DFT results

Compound, Symmetry, Case, measured, Functional, Remark, Result
LiMg2, "P-3m1, no. 164", "uniaxial [11-20] strain of +2.25%, laterally clamped", -, PBE+D3(BJ), -, D(E) averaged from about 0.2 eV below to about 0.2 eV above EF 0.431 states/eV per atom
anti-NiAs-type niobium nitride, -, -, "NbN (hexagonal epsilon-NbN, P63/mmc): shear modulus 200.5 GPa (ceramic, 300 K, ultrasonic interferometry); NbN (hexagonal): Young's modulus 480 GPa", DFT (LDA), -, D(E) averaged from about 0.2 eV below to about 0.2 eV above EF 0.304 states/eV per atom; Voigt–Reuss–Hill shear modulus 201.3 GPa; polycrystalline Young's modulus (Hill) 506.1 GPa; energy difference ΔE with respect to the I41md phase 116.9 meV/atom
Sn2SSe2Te, "P3m1, no. 156", -, -, rev-vdW-DF2, -, D(E) averaged from about 0.2 eV below to about 0.2 eV above EF 0.478 states/eV per atom
SiC, Imm2, -, -, r2SCAN+rVV10, doubtful, D(E) averaged from about 0.2 eV below to about 0.2 eV above EF 0.211 states/eV per atom
Au3CuSn4, "C2/m, no. 12", -1% (001) biaxial strain, -, DFT (LDA), -, D(E) averaged from about 0.2 eV below to about 0.2 eV above EF 0.317 states/eV per atom; strain energy per atom 1.785 meV/atom; average in-plane stress (σxx + σyy)/2 (tensile > 0) -1.436 GPa
SbGaP2, "P3m1, no. 156", -, -, WC, -, D(E) averaged from about 0.2 eV below to about 0.2 eV above EF 0.351 states/eV per atom
hafnium nitride, "P63/mmc, no. 194", initial structure: NiAs type, -, WC, -, D(E) averaged from about 0.2 eV below to about 0.2 eV above EF 0.367 states/eV per atom
Zr3Mo3GaSn, R3, -, -, RPBE, -, D(E) averaged from about 0.2 eV below to about 0.2 eV above EF 1.115 states/eV per atom
CsCl-type LiPb, -, -, -, DFT-r2SCAN, -, D(E) averaged from about 0.2 eV below to about 0.2 eV above EF 0.320 states/eV per atom; average band velocity magnitude at EF 15.22 10⁵ m/s
TiNiGe2, Pmn21, "-2.25% biaxial strain in the (001) plane, other dimensions held", -, DFT (LDA), -, D(E) averaged from about 0.2 eV below to about 0.2 eV above EF 0.354 states/eV per atom; strain energy per atom 14.12 meV/atom; average in-plane stress (σxx + σyy)/2 (tensile > 0) -8.030 GPa
AuTlAsCl, P3m1, at 3 GPa, -, optB88-vdW, -, D(E) averaged from about 0.2 eV below to about 0.2 eV above EF 0.642 states/eV per atom
NbMoS3Se, "P3m1, no. 156", -, -, PBE+D3(BJ), -, D(E) averaged from about 0.2 eV below to about 0.2 eV above EF 0.455 states/eV per atom
W2MoCrN4, "P-3m1, no. 164", under uniaxial strain of -1% in the [0001] direction, -, AM05, "doubtful: the average over energy may be far from the value at the Fermi level itself, and can even change the other way", D(E) averaged from about 0.2 eV below to about 0.2 eV above EF 0.471 states/eV per atom
scandium phosphide, "Fm-3m, no. 225", 16 GPa, -, DFT-PBEsol, -, D(E) averaged from about 0.2 eV below to about 0.2 eV above EF 0.135 states/eV per atom
TiCr3Al2C2, "P3m1, no. 156", under uniaxial strain of +3% in the [11-20] direction, -, LAK, -, D(E) averaged from about 0.2 eV below to about 0.2 eV above EF 0.506 states/eV per atom
NbMoAs2, "P-6m2, no. 187", -, -, PBE+SOC, -, D(E) averaged from about 0.2 eV below to about 0.2 eV above EF 0.717 states/eV per atom